Computed values

When hexagonal MnCoGe (P63/mmc, hexagonal) (+1% isotropic strain within the (0001) plane) is calculated with LDA, the magnetic moment per atom is 1.04 Bohr magnetons per atom. In the lab, unstrained MnCoGe (Ni2In type, P63/mmc) shows a saturation moment per atom of 0.9 μB. When monoclinic InGa2P3 (Cm, monoclinic) ([100] axis strained uniaxially by +0.75%) is calculated with HSE06@PBE, the computed bandgap energy is 1.92 eV. We ran WC on trigonal InGa2As2Sb (P3m1, trigonal) and found that its formation energy from the elements is -0.15 eV atom⁻¹. We ran PBE on a sheet of MnFeTe2 and found that its electron work function is 4.33 eV. We ran PBE on hexagonal Mo3ReS8 (P-6m2, hexagonal) (remark: doubtful: it includes the strain energy of another functional's geometry) and found that its formation energy from the elements is -0.72 eV atom⁻¹. When TaNbAl6 (C2/m) (C2/m order with 83% unlike pairs) is calculated with MACE-MPA-0 (machine-learned potential), the formation energy from the elements is -0.39 eV atom⁻¹. We ran PET-OMAD-S (machine-learned potential) on tetragonal SnPb4Se5 (I-4m2, tetragonal) (remark: without LO-TO splitting) and found that its ω_max(Γ) is 145 1/cm. In experiments on Pb0.8Sn0.2Se (alloy, Fm-3m), the highest zone-centre phonon is 49 cm⁻¹ (film, 300 K, infrared reflectance). When orthorhombic TiNbCu2 (Pmm2, orthorhombic) (under 4 GPa pressure) is calculated with PBE, the computed bandgap energy is 0.00 eV. We ran PBE0@PBE on rock-salt sodium fluoride (Fm-3m, cubic) and found that its computed bandgap energy is 9.02 eV. When it is measured, the band gap is 11.6 eV (NaCl structure). When a sheet of ordered MoSe0.5S1.5 (uniaxial ε = +2.4% along the shortest lattice translation) is calculated with PBEsol (remark: doubtful), the hole effective mass (harmonic mean over directions) is 3.425 m₀. When FeCoNi (P3m1) is calculated with PBEsol, the density of states within about 0.2 eV of the Fermi energy is 1.259 states/eV per atom, the average Fermi velocity is 2.417 10⁵ m/s, the spin polarization P close to the Fermi level is -61.73 %, the largest local spin magnetic moment μ_spin is 2.350 μ_B, the Drude ħω_p (rms average over x, y and z) is 5.668 eV and the basal-plane Drude plasma energy ħω_p is 5.898 eV. We ran PBE0@PBE on SrAl2HfO6 (Imm2) (+1.6% biaxial strain in the (001) plane) and found that its computed direct band gap is 6.686 eV. We ran vdW-DF on orthorhombic RhIr3O8 (Cmmm, orthorhombic) and found that its volume is 11.2 Å³ per atom. When rhombohedral lanthanum scandate (R-3c, rhombohedral) is calculated with LDA, the hole effective mass (harmonic mean over directions) is 0.810 m₀. We ran SCAN on orthorhombic ordered LiTa0.5Nb0.5O3 (Pmm2, orthorhombic) (remark: doubtful) and found that its me* is 0.50 m₀. We ran PET-OMat-S (machine-learned potential) on trigonal ordered HgS0.125Se0.5Te0.375 (P3m1, trigonal) and found that its lowest q = 0 optical phonon frequency ν_opt (minus sign if imaginary) is 11.71 1/cm. We ran r2SCAN on tetragonal Sr2HfSnO6 (I4/m, tetragonal) and found that its me* is 0.39 m₀. We ran r2SCAN on cubic ordered Al0.75Ga0.25As (P-43m, cubic) (-2.25% isotropic strain within the (111) plane) and found that its E_strained − E_unstrained is 13.19 meV per atom and its average in-plane stress (tensile positive) is -4.189 GPa. We ran PBE on rhombohedral TiTaC2 (R-3m, rhombohedral) and found that its N(EF) is 0.297 states/eV per atom and its average Fermi velocity is 7.340 10⁵ m/s. When monoclinic ordered Sb2Se0.5Te2.5 (Cm, monoclinic) (under 2 GPa pressure) is calculated with r2SCAN+D3(BJ), the volume is 29.9 Å³ per atom. We ran PET-OMAD-S (machine-learned potential) on rhombohedral ordered CdSe0.5Te0.5 (R-3m, rhombohedral) and found that its volume is 24.6 Å³ per atom. We ran WC on cubic CaCo2S4 (Fd-3m, cubic) and found that its me* is 0.58 m₀. When tetragonal ordered PbS0.2Te0.8 (I4/mmm, tetragonal) is calculated with HSE03, the computed bandgap energy is 0.56 eV. When monoclinic SnSi2O6 (C2/c, monoclinic) (-0.5% isotropic strain within the (100) plane) is calculated with PBEsol (remark: without LO-TO splitting), the ω_max(Γ) is 1103 1/cm.